DFT results

Calculations on Ag (space group Fm-3m) with PET-OMAD-S (machine-learned potential) yield a shear modulus (Hill average) of 40.62 GPa, a Young's modulus (Hill average) of 108.8 GPa, an elastic constant C11 of 148.2 GPa, an elastic constant C12 of 94.59 GPa and an elastic constant C44 of 53.70 GPa. When it is measured, the shear modulus is 30.3 GPa (293 K, isotropic aggregate), the Young's modulus is 75.8 GPa (fcc), the C11 is 124 GPa (A1, single crystal, 298 K, adiabatic), the C12 is 97.3 GPa (0 K, adiabatic) and the C44 is 46.1 GPa (A1, single crystal, 298 K, adiabatic). With MACE-MPA-0 (machine-learned potential), we obtain for Te3MoO12 (space group P4/mmm) a shear modulus (Hill average) of 98.23 GPa, a Young's modulus (Hill average) of 242.5 GPa, an elastic constant C11 of 433.0 GPa, an elastic constant C12 of 17.46 GPa, an elastic constant C13 of 10.27 GPa and an elastic constant C33 of 428.7 GPa. Calculations on NaLiTaNbO6 (space group C2) with SevenNet-l3i5 (machine-learned potential) yield a shear modulus (Hill average) of 21.37 GPa, a Young's modulus (Hill average) of 57.80 GPa, a highest zone-centre vibration of the computed cell of 727.6 cm⁻¹, a Poisson's ratio (Hill average) of 0.352, a longitudinal speed of sound in a polycrystal of 4.362 km/s and a transverse speed of sound in a polycrystal of 2.083 km/s. Calculations on Mg4SiGe3N8 (space group P1) with SevenNet-l3i5+D3(BJ) (machine-learned potential) yield a shear modulus (Hill average) of 85.88 GPa, a Young's modulus (Hill average) of 218.4 GPa, a highest zone-centre vibration of the computed cell of 829.9 cm⁻¹, an energy of mixing from MgGeN2 and MgSiN2 in the Pna21 structure of 6.381 meV/atom, a Poisson's ratio (Hill average) of 0.271 and a longitudinal speed of sound in a polycrystal of 8.164 km/s. With MACE-MPA-0 (machine-learned potential), we obtain for Ge7Si5 (space group P3m1) a shear modulus (Hill average) of 48.21 GPa, a Young's modulus (Hill average) of 120.1 GPa, an elastic constant C11 of 142.8 GPa, an elastic constant C12 of 52.42 GPa, an elastic constant C13 of 34.61 GPa and an elastic constant C33 of 179.3 GPa. With PET-OMAD-S (machine-learned potential), we obtain for Pd8Sn3PbGe4 (space group Cm) a shear modulus (Hill average) of 37.60 GPa, a Young's modulus (Hill average) of 102.2 GPa, a highest zone-centre vibration of the computed cell of 229.2 cm⁻¹, an energy of mixing from Pd2SnGe and Pd2PbGe in the Pmn21 structure of 1.883 meV/atom, a Poisson's ratio (Hill average) of 0.359 and a longitudinal speed of sound in a polycrystal of 4.114 km/s. Calculations on Nb3W5 (space group Im-3m) with MACE-MPA-0 (machine-learned potential) yield a shear modulus (Hill average) of 109.2 GPa, a Young's modulus (Hill average) of 292.5 GPa, an elastic constant C11 of 511.4 GPa, an elastic constant C12 of 198.0 GPa, an elastic constant C44 of 85.54 GPa and a highest zone-centre vibration of the computed cell of 245.1 cm⁻¹. Calculations on Pt5PdSi3 (space group C2) with PET-OMat-S (machine-learned potential) yield a shear modulus (Hill average) of 48.21 GPa and a Young's modulus (Hill average) of 133.4 GPa. Calculations on Na4SiGeS5O (space group Cm) with SevenNet-l3i5 (machine-learned potential) yield a shear modulus (Hill average) of 10.53 GPa, a Young's modulus (Hill average) of 27.93 GPa, a highest zone-centre vibration of the computed cell of 718.0 cm⁻¹, an energy of mixing from Na4SiGeO6 and Na4SiGeS6 in the Cm structure of -7.623 meV/atom, a Poisson's ratio (Hill average) of 0.327 and a longitudinal speed of sound in a polycrystal of 4.327 km/s. Calculations on Fe3CoNi4 (space group Pm) with EAM (force field) yield a shear modulus (Hill average) of 52.86 GPa, a Young's modulus (Hill average) of 141.3 GPa, a highest zone-centre vibration of the computed cell of 296.6 cm⁻¹ and an energy of mixing from Fe3Co5 and Fe3Ni5 in the Amm2 structure of 0.787 meV/atom. Calculations on Ge4SnSiN8 (space group P1) with SevenNet-0 (machine-learned potential) yield a shear modulus (Hill average) of 78.98 GPa, a Young's modulus (Hill average) of 205.4 GPa, a highest zone-centre vibration of the computed cell of 855.8 cm⁻¹ and an energy of mixing from Ge2SiN4 and Ge2SnN4 in the Cc structure of 8.269 meV/atom. With PET-MAD-S 1.6+D3(BJ) (machine-learned potential), we obtain for InGa5P3As3 (space group Cm) a shear modulus (Hill average) of 41.81 GPa, a Young's modulus (Hill average) of 104.6 GPa, a Poisson's ratio (Hill average) of 0.251 and a Vickers hardness (empirical estimate) of 6.314 GPa. With MACE-MPA-0 (machine-learned potential), we obtain for RuNiGe2 (space group P21) a shear modulus (Hill average) of 61.05 GPa and a Young's modulus (Hill average) of 160.1 GPa. Calculations on InGaAsBi (space group R3m) with DFT-PBEsol (remark: doubtful) yield a shear modulus (Hill average) of 21.02 GPa, a Young's modulus (Hill average) of 54.97 GPa, an elastic constant C11 of 77.61 GPa, an elastic constant C12 of 35.86 GPa, an elastic constant C13 of 27.62 GPa and an elastic constant C33 of 91.21 GPa. Calculations on zinc-blende BP (space group F-43m) with DFT-PBEsol yield a shear modulus (Hill average) of 163.6 GPa, a Young's modulus (Hill average) of 371.2 GPa, an elastic constant C11 of 346.1 GPa, an elastic constant C12 of 80.78 GPa, an elastic constant C44 of 188.2 GPa and a Poisson's ratio (Hill average) of 0.135. Experimentally, BP (F-43m) has a shear modulus of 136 GPa, a Young's modulus of 362 GPa (polycrystal, nanoindentation), a C11 of 315 GPa (zincblende), a C12 of 100 GPa (293 K), a C44 of 160 GPa (zincblende, 298 K, Brillouin scattering) and a Poisson's ratio of 0.19. Calculations on Li2SrGeS4 (space group I-42m) with DFT-PBEsol yield a shear modulus (Hill average) of 24.78 GPa, a Young's modulus (Hill average) of 62.80 GPa, an elastic constant C11 of 88.15 GPa, an elastic constant C12 of 29.93 GPa, an elastic constant C13 of 29.77 GPa and an elastic constant C33 of 57.52 GPa. Calculations on PtPdGeSi (space group Pmc21) with MACE-MPA-0 (machine-learned potential) yield a shear modulus (Hill average) of 49.95 GPa, a Young's modulus (Hill average) of 134.3 GPa, a Poisson's ratio (Hill average) of 0.344, a longitudinal speed of sound in a polycrystal of 4.459 km/s, a transverse speed of sound in a polycrystal of 2.173 km/s and an elastic Debye temperature of 289.7 K. Calculations on AlIn3N4 (space group P-43m) with PET-OMat-S (machine-learned potential) yield a shear modulus (Hill average) of 69.88 GPa, a Young's modulus (Hill average) of 178.7 GPa, a highest zone-centre vibration of the computed cell of 619.0 cm⁻¹, an energy of mixing from InN and AlN in the F-43m structure of 37.27 meV/atom, a Poisson's ratio (Hill average) of 0.279 and a Vickers hardness (empirical estimate) of 10.55 GPa. With SevenNet-l3i5+D3(BJ) (machine-learned potential), we obtain for Mg4Se3Te (space group Cm) a shear modulus (Hill average) of 15.89 GPa, a Young's modulus (Hill average) of 42.57 GPa, a Poisson's ratio (Hill average) of 0.339, a longitudinal speed of sound in a polycrystal of 4.326 km/s, a transverse speed of sound in a polycrystal of 2.134 km/s and an elastic Debye temperature of 236.4 K. With GFN1-xTB (tight binding), we obtain for zinc-blende SiGe (space group F-43m) a shear modulus (Hill average) of 39.00 GPa, a Young's modulus (Hill average) of 99.99 GPa, an elastic constant C11 of 114.3 GPa, an elastic constant C12 of 57.39 GPa, an elastic constant C44 of 48.18 GPa and a Poisson's ratio (Hill average) of 0.282. With MACE-MPA-0 (machine-learned potential), we obtain for ScGaN2 (space group P4/mmm) a shear modulus (Hill average) of 111.1 GPa, a Young's modulus (Hill average) of 279.4 GPa, an elastic constant C11 of 386.6 GPa, an elastic constant C12 of 67.92 GPa, an elastic constant C13 of 131.1 GPa and an elastic constant C33 of 296.4 GPa. With MACE-MPA-0 (machine-learned potential), we obtain for FeCoNi (space group I4mm) a shear modulus (Hill average) of 71.88 GPa, a Young's modulus (Hill average) of 189.4 GPa, an elastic constant C11 of 299.1 GPa, an elastic constant C12 of 70.50 GPa, an elastic constant C13 of 141.6 GPa and an elastic constant C33 of 251.7 GPa. In the lab, FeCoNi (alloy, Fm-3m) shows a Young's modulus of 174 GPa (isotropic average from single-crystal sound velocities). In the lab, FeCoNi (fcc, Fm-3m) shows a shear modulus of 62.1 GPa. With PET-OMat-S+D3(BJ) (machine-learned potential), we obtain for Sb4S3Te3 (space group Cm) a shear modulus (Hill average) of 15.16 GPa, a Young's modulus (Hill average) of 38.77 GPa and a Poisson's ratio (Hill average) of 0.279. Calculations on BaSrZrTiO6 (space group F-43m) with rigid-ion Morse (force field) yield a shear modulus (Hill average) of 90.66 GPa, a Young's modulus (Hill average) of 231.2 GPa, a highest zone-centre vibration of the computed cell of 890.1 cm⁻¹, a Poisson's ratio (Hill average) of 0.275, a longitudinal speed of sound in a polycrystal of 7.166 km/s and a transverse speed of sound in a polycrystal of 3.993 km/s. Calculations on NaGaSSe (space group P3m1) with MACE-MPA-0 (machine-learned potential) yield a shear modulus (Hill average) of 19.32 GPa, a Young's modulus (Hill average) of 50.81 GPa, an elastic constant C11 of 90.70 GPa, an elastic constant C12 of 46.99 GPa, an elastic constant C13 of 17.15 GPa and an elastic constant C33 of 76.78 GPa. Calculations on Cd2HgS2Te (space group P3m1) with PET-OMAD-S (machine-learned potential) yield a shear modulus (Hill average) of 13.67 GPa, a Young's modulus (Hill average) of 37.65 GPa, an elastic constant C11 of 74.00 GPa, an elastic constant C12 of 40.26 GPa, an elastic constant C13 of 37.23 GPa and an elastic constant C33 of 83.02 GPa. With SevenNet-l3i5+D3(BJ) (machine-learned potential), we obtain for Ba3SrSn4O8 (space group P1) a shear modulus (Hill average) of 22.64 GPa, a Young's modulus (Hill average) of 58.36 GPa, a highest zone-centre vibration of the computed cell of 481.4 cm⁻¹, an energy of mixing from BaSnO2 and SrSnO2 in the P21/c structure of 4.434 meV/atom, a Poisson's ratio (Hill average) of 0.289 and a longitudinal speed of sound in a polycrystal of 3.578 km/s. Calculations on BiSbTe3 (space group P2/m) with PET-OMat-S+D3(BJ) (machine-learned potential) yield a shear modulus (Hill average) of 16.43 GPa, a Young's modulus (Hill average) of 42.78 GPa and a Poisson's ratio (Hill average) of 0.302. With PET-OMAD-S (machine-learned potential), we obtain for Y2ScInN4 (space group R-3m) a shear modulus (Hill average) of 101.4 GPa, a Young's modulus (Hill average) of 253.2 GPa, an elastic constant C11 of 323.7 GPa, an elastic constant C12 of 100.0 GPa, an elastic constant C13 of 87.90 GPa and an elastic constant C33 of 311.5 GPa. With GFN1-xTB (tight binding), we obtain for zinc-blende SnGe a shear modulus (Hill average) of 23.01 GPa, a Young's modulus (Hill average) of 61.75 GPa, an elastic constant C11 of 86.62 GPa, an elastic constant C12 of 54.35 GPa, an elastic constant C44 of 29.18 GPa and a Poisson's ratio (Hill average) of 0.342. With PET-OMat-S (machine-learned potential), we obtain for PdNiSi2 (space group Pmn21) a shear modulus (Hill average) of 55.54 GPa, a Young's modulus (Hill average) of 148.3 GPa, a Poisson's ratio (Hill average) of 0.335, a longitudinal speed of sound in a polycrystal of 5.767 km/s, a transverse speed of sound in a polycrystal of 2.871 km/s and an elastic Debye temperature of 401.5 K. Calculations on GaAlNAs (space group P2221) with DFT-PBE yield a shear modulus (Hill average) of 47.15 GPa, a Young's modulus (Hill average) of 121.9 GPa, a Poisson's ratio (Hill average) of 0.292, a Vickers hardness (empirical estimate) of 7.120 GPa, a longitudinal speed of sound in a polycrystal of 5.874 km/s and a transverse speed of sound in a polycrystal of 3.182 km/s.